At the GGA-PBE level, monoclinic ordered Sn0.5GeSi1.5N4 in Pm shows a bulk modulus of 154 GPa.
At the PBE+D3(BJ) level, trigonal ordered AlTe0.5Se0.25S0.25 in P3m1 (same cell size and shape as Ga4Te2SeS) shows a bulk modulus of 33 GPa.
At the PET-OMat-S (machine-learned potential) level, hexagonal LaNaNi4Si2 in P-6m2 shows a bulk modulus of 69 GPa.
According to GGA-PBEsol, trigonal AlBP2 in P3m1 has a bulk modulus of 108 GPa.
At the GGA-PBEsol level, rock-salt titanium nitride shows a bulk modulus of 303 GPa. In experiments on TiN (Fm-3m), the bulk modulus is 325 GPa (cubic).
At the GGA-PBEsol level, CsCl-type RuV shows a bulk modulus of 276 GPa.
At the GGA-PBEsol level, trigonal Pb6SSe3Te2 in P3m1 shows a bulk modulus of 51 GPa.
At the PET-MAD-S 1.6 (machine-learned potential) level, trigonal ordered In0.5Ga0.5As0.5Sb0.5 in P3m1 shows a bulk modulus of 52 GPa.
According to PET-MAD-S 1.6 (machine-learned potential), orthorhombic CHf3N3Zr in Pmm2 has a bulk modulus of 218 GPa.
According to MACE-MPA-0 (machine-learned potential), trigonal ordered W0.5Mo0.5N in P-3m1 has a bulk modulus of 451 GPa.
According to GGA-PBE, orthorhombic AsGaInN in Pmm2 has a bulk modulus of 81 GPa.
According to MACE-MPA-0 (machine-learned potential), VOS in Pmn21 (remark: doubtful: it relaxed to a cell whose proportions differ from the given one's by over 8%) has a bulk modulus of 72 GPa.
According to PET-OMat-S (machine-learned potential), wurtzite CdTe in P63mc (started as Cmc21) has a bulk modulus of 32 GPa. In the lab, CdTe (zincblende, F-43m) shows a bulk modulus of 42 GPa (powder, high-pressure XRD).
At the optB88-vdW level, trigonal BrGeI in P3m1 shows a bulk modulus of 19 GPa.
According to PET-OMAD-S+D3(BJ) (machine-learned potential), trigonal ordered In0.75Ga0.25Te0.5Se0.5 in P3m1 has a bulk modulus of 34 GPa.
At the r2SCAN+rVV10 level, trigonal AsCd2I in P3m1 shows a bulk modulus of 29 GPa.
According to SevenNet-l3i5 (machine-learned potential), AlGaAs2 in P4/mmm has a bulk modulus of 80 GPa.
According to GGA-PBEsol, wurtzite aluminum arsenide has a bulk modulus of 72 GPa. In the lab, AlAs (zincblende, F-43m) shows a bulk modulus of 74 GPa.
According to PET-OMAD-S (machine-learned potential), monoclinic Hf3N7Ti4 in C2/m has a bulk modulus of 260 GPa.
According to PET-MAD-S 1.6 (machine-learned potential), hexagonal ordered Ta0.8Nb0.2P in P-6m2 has a bulk modulus of 165 GPa.
At the GGA-PBE level, rock-salt strontium telluride shows a bulk modulus of 32 GPa. As measured, it has a bulk modulus of 40 GPa (powder, high-pressure X-ray diffraction).
At the MACE-MPA-0 (machine-learned potential) level, rhombohedral CdLi2Si2Sn in R3m shows a bulk modulus of 46 GPa.
According to DFT-LDA, CsCl-type TlI in Pm-3m has a bulk modulus of 28 GPa. As measured, TlI (Cmcm) has a bulk modulus of 17.1 GPa.
According to PET-OMat-S (machine-learned potential), trigonal AlN2W in P-3m1 has a bulk modulus of 310 GPa.